Computed values

compound, symmetry, theory, remark, result, measured
triclinic MoHg₈As₇P₈, #1, DFT (r2SCAN), -, ρ 6.80 g/cc; energy relative to competing phases 192 meV atom⁻¹; atomization energy per atom 2.25 eV/atom, -
orthorhombic La₃NiIr₂, #63, DFT (r2SCAN), -, E_f -0.63 eV/atom, -
monoclinic Bi₃InS₆, #11, HSE06+D3, -, calculated direct band gap 1.77 eV; calculated band gap including spin-orbit coupling 1.34 eV; ρ 6.78 g/cc; energy relative to competing phases 45 meV atom⁻¹, -
high-pressure monoclinic NbS₃, -, r2SCAN+D4, -, shear modulus G 28 GPa; modulus of elasticity in tension 69 GPa, -
tetragonal La₂Ni₃IrGe₄, #99, DFT (r2SCAN), -, ρ 8.83 g/cc; energy relative to competing phases 37 meV atom⁻¹; atomization energy per atom 5.17 eV/atom; DOS at E_F 0.59 per eV per atom, -
monoclinic In₅As₃S₃(010) slab, #8, DFT (r2SCAN), -, E_surf 0.52 J/m², -
triclinic Ga₃₁SbO₄₈(110) slab, #1, DFT (r2SCAN), -, E_surf 1.18 J/m², -
orthorhombic CdGeAsP, #24, hybrid DFT (HSE06), -, calculated band gap E_g 1.13 eV, -
vacancy-ordered double perovskite Cs₂HfBr₆, #225, "the study of doping limits (r2SCAN, against HSE06's band edges)", -, E_C − E_F at the n-type doping limit -0.05 eV; p-type doping limit above the VBM 0.25 eV, -
tetragonal Zr₂Au₃, #129, DFT-PBEsol, -, E_f -0.62 eV/atom, -
tetragonal Cs₄K₂Au(105) slab, #139, DFT (r2SCAN), -, E_surf 0.09 J/m², -
trigonal BaCu₂SnS₄, #152, DD-RSH-CAM with spin-orbit coupling, -, "calculated smallest vertical gap relative to the band gap E_g, both from DD-RSH-CAM 0.02 eV", -
triclinic CuNi₇S₁₆, #2, hybrid DFT (HSE06), the magnetic order is undecided, maximum magnetic moment on an individual atom 1.52 μ_B; volume magnetization μ_0M 0.03 T, -
monoclinic SnSi₂O₆, #15, G0W0 with spin-orbit coupling, -, calculated band gap E_g 6.68 eV, -
monoclinic La₂GaN₃(010) slab, #15, band alignment in G0W0 (on r2SCAN's bands), about 1.5 eV more on a face of like energy, "ionization energy (G0W0) 3.04 eV; E_vac − E_CBM (G_0W_0) 0.37 eV; hole driving force for water oxidation (G0W0, pH 7) -2.21 eV; limiting overpotential available for splitting neutral water at the most stable facet from one-shot GW -2.21 eV", -
hexagonal CaPdPb, #189, DFT (r2SCAN), -, mean atomic volume 23.2 A^3/atom, volume 23.00 Å³/atom (diffraction)